First-principles data

Calculations on Ca4 Cd1 Mg1 Pd4 (C2/m, monoclinic) with SOGGA yield a ΔHf of -0.57 eV per atom. Calculations on Co6 Sc3 Ti1 Zr2 (Cmmm, orthorhombic) (+2.4% biaxial strain parallel to (001)) with TM yield a calculated bandgap of 0.00 eV. Calculations on Cd1 Mg2 S4 Zn1 (I-42m, tetragonal) with PBEsol+D3 yield a calculated bandgap of 2.19 eV. Calculations on lithium fluoride (+1.6% biaxial strain parallel to (110)) with DFT-r2SCAN yield an E_strain of 1.767 meV atom⁻¹ and a mean biaxial stress (tension positive) of 2.906 GPa. Calculations on La1 O4 Y1 (P1, triclinic) (+3% biaxial strain parallel to (010)) with r²SCAN+rVV10 yield a cell volume per atom of 14.5 Å3/atom. With DFT-PBEsol, we obtain for NbRuCo2 (P4/mmm) (on the lattice of VRuCo2) a lowest optical-branch frequency at the BZ center (negative for an imaginary mode) of 186.8 cm⁻¹. Calculations on Cu1 In1 Ni1 (F-43m, cubic) with DFT-HSE06 yield a lowest optical-branch frequency at the BZ center (negative for an imaginary mode) of 137.6 cm⁻¹. Calculations on Hg1 Mg1 Se3 Zn1 (P3m1, trigonal) with WC yield a calculated minimum direct band gap of 0.178 eV. Calculations on Mg1 Y1 Zn4 (Immm, orthorhombic) with HISS (remark: without LO-TO splitting) yield a highest-frequency Γ mode without LO–TO splitting of 226 cm⁻¹. Calculations on Ag1 Cu1 Ga2 O4 (P-6m2, hexagonal) (at 4.5 GPa) with DFT-PBEsol yield a cell volume per atom of 11.1 Å3/atom. With HISS, we obtain for Al1 La1 Mg1 Y1 (F-43m, cubic) an elastic stiffness c44 of 59.41 GPa, a νH of 0.201, a polycrystalline longitudinal sound velocity of 4.907 km s⁻¹, an aggregate shear-wave velocity VS of 3.003 km s⁻¹ and an elastic Debye temperature θD of 328.8 K. With DFT (LDA), we obtain for LiSnN (P63mc) (on the lattice of LiGeN) a calculated bandgap of 0.46 eV. Calculations on Al2 As3 In5 P4 (R3m, rhombohedral) (+1.6% biaxial strain parallel to (0001)) with DFT-PBEsol yield an E_strain of 5.362 meV atom⁻¹ and a mean biaxial stress (tension positive) of 2.100 GPa. With DFT (LDA), we obtain for C2 I4 S2 (P21/c, monoclinic) an electron effective mass of 0.55 m_0. As measured, SnSe2 (P-3m1) has a volume of 25.64 Å³/atom (diffraction). With r²SCAN+rVV10+SOC, we obtain for 4H-stannic selenide a cell volume per atom of 26.3 Å3/atom. With DFT-PBEsol, we obtain for Mg7HgO8 (R-3m) a cell volume per atom of 9.9 Å3/atom. With PET-MAD-S 1.6 (machine-learned potential), we obtain for BeZn4S5 (I-4m2) a cell volume per atom of 18.5 Å3/atom. With DFT-HSE06, we obtain for Ru1 Si2 Ti2 (Immm, orthorhombic) (+1.6% biaxial strain parallel to (001)) a calculated bandgap of 0.00 eV. Calculations on scandium orthovanadate (Cmcm, orthorhombic) with PBEsol+U yield an electron effective mass of 1.05 m_0. In the lab, unstrained InP (zinc blende, F-43m) shows a highest zone-centre phonon of 305 cm⁻¹ (single crystal, 300 K, Raman scattering). With GFN1-xTB (tight binding), we obtain for wurtzite indium monophosphide (P63mc, hexagonal) (+1.5% [1-100] uniaxial strain) (remark: without LO-TO splitting) a highest-frequency Γ mode without LO–TO splitting of 334 cm⁻¹. With MACE-MPA-0 (machine-learned potential), we obtain for Ge2 Si3 Sn5 (Imm2, orthorhombic) (-1.6% biaxial strain parallel to (100)) (remark: without LO-TO splitting) a highest-frequency Γ mode without LO–TO splitting of 371 cm⁻¹. Experimentally, unstrained Ag2 O4 Si1 Zn1 (Pc) has a volume of 12.98 Å³/atom (diffraction). With SG4, we obtain for Ag2 O4 Si1 Zn1 (Pc, monoclinic) (-0.5% [001] uniaxial strain) a cell volume per atom of 12.8 Å3/atom. Calculations on In3BN2P2 (P3m1) with MACE-MPA-0 (machine-learned potential) yield a cell volume per atom of 17.7 Å3/atom. When unstrained MnNi3 (Cu3Au type, Pm-3m) is measured, the saturation moment per atom is 1.1 μB (0 K, ordered state). With rSCAN, we obtain for L12 MnNi3 (+0.8% biaxial strain parallel to (001)) a net spin moment of 1.38 μ_B/atom.